DFT results

- AgCo in P6_3/mmc: r²SCAN formation enthalpy 0.41 eV/atom
- HfZr4N5 in C2/m, +4.5% shear strain between [010] and [100]: r²SCAN DOS within ~0.2 eV of E_F 0.325 states/eV per atom, total energy per atom referenced to zero strain 15.61 meV atom⁻¹, shear stress component 9.339 GPa
- Ti4Si3Ge in Cmmm, +1.2% shear strain between [010] and [001]: LDA DOS within ~0.2 eV of E_F 0.566 states/eV per atom, total energy per atom referenced to zero strain -0.065 meV atom⁻¹, shear stress component -0.104 GPa
- Mn3GeC in Pm-3m: PBEsol net magnetic moment μ 0.55 μB per atom
- L12 PtFe3 in Pm-3m: revPBE volume 13.4 Å³ per atom; vs measured: volume = 14.49 Å³/atom (diffraction)
- NiFe5O8 in R-3m, +1% (0001) biaxial strain, out-of-plane dimension fixed: PET-OMat-S (machine-learned potential) (remark: not the ground state) total energy per atom referenced to zero strain 2.353 meV atom⁻¹, ⟨σ_∥⟩ (tension positive) 3.389 GPa
- VMoS4 in P-3m1: LDA net magnetic moment μ 0.07 μB per atom
- IrMoO5 in Amm2, +0.8% biaxial strain in the (001) plane: PBE DOS within ~0.2 eV of E_F 0.287 states/eV per atom, total energy per atom referenced to zero strain 2.812 meV atom⁻¹, ⟨σ_∥⟩ (tension positive) 4.100 GPa
- Al2RhIr in P4/mmm: revTPSS volume 13.3 Å³ per atom
- GeHfO4 in P-3m1, P3m1 order with 38% unlike pairs: PBEsol computed bandgap energy 2.29 eV
- TiO2 in C2/c: r²SCAN computed bandgap energy 4.04 eV; vs measured: TiO2 (phase not stated): band gap = 3.2 eV (bulk)
- TiSe2, two-dimensional crystal, strained -1.5% along both in-plane axes: PET-MAD-S 1.6 (machine-learned potential) (remark: without LO-TO splitting) maximum zone-center phonon frequency (no LO-TO splitting) 328 cm⁻¹
- baddeleyite-type TaNO: PBE volume 10.9 Å³ per atom; vs measured: volume = 10.76 Å³/atom (diffraction)
- Zn13Fe in C2/m: r²SCAN lattice constant a 10.62 Å, b lattice parameter 7.450 Å, c 5.026 Å, D_calc 7.709 g/cm3, ⟨d_NN⟩ 2.537 Å, conventional unit cell angle β 101.0 °; vs measured: a = 13.408, b = 7.605, c = 5.074 Å (X-ray diffraction, on the paper's own axes), density = 7.18 g/cm³ (monoclinic)
- InAuF4 in Cmmm: r2SCAN+D3(BJ) volume 16.7 Å³ per atom
- Ir3Mo3Ge2Si in P-6: PBE DOS within ~0.2 eV of E_F 0.924 states/eV per atom